DFT results

Ni₃AgAs₃ (Imma) by r2SCAN+rVV10 => magnetization M 0.00 μ_B/atom
PtHfIrO₆ (Pm) by r²SCAN => D_calc 10.76 g/cm3, E_compound − E_competing phases 68 meV/atom, E_coh per atom 5.75 eV per atom, electronic density of states at the Fermi level N(E_F) 0.17 per eV per atom
GdVB₄ (P6/mmm) by r²SCAN => formation energy -0.67 eV per atom
NiCu₃ (R3̄m) by r²SCAN => formation energy 0.02 eV per atom
CaCeBiAuO₆ (Pm) by r²SCAN => bulk elastic modulus 98 GPa
AlPO₄ (P3₂) by r²SCAN => V/N 13.5 Å³/atom [measured: AlPO4 (P3221): volume = 12.88 Å³/atom (298 K, diffraction)]
Zr2TiB2 (P4/mbm) by r²SCAN => magnetization M 0.00 μ_B/atom
Mo₂CoAs₃ (Pnma) by r2SCAN+rVV10 => formation energy -0.24 eV per atom
Zn₃HfPN₅ (Cmc2₁) by r2SCAN+rVV10 => computed E_g^dir 2.07 eV
Bi₂IrTe₅ (P1̄) by r²SCAN => D_calc 7.74 g/cm3, E_compound − E_competing phases 48 meV/atom, E_coh per atom 3.13 eV per atom, electronic density of states at the Fermi level N(E_F) 0.22 per eV per atom
Nb₃Fe₈Zn (R3m) by r²SCAN => D_calc 8.18 g/cm3, E_compound − E_competing phases 27 meV/atom, E_coh per atom 4.86 eV per atom, electronic density of states at the Fermi level N(E_F) 0.56 per eV per atom
La₂ZnNiS₅ (Ima2) by r2SCAN+rVV10 => formation energy -1.66 eV per atom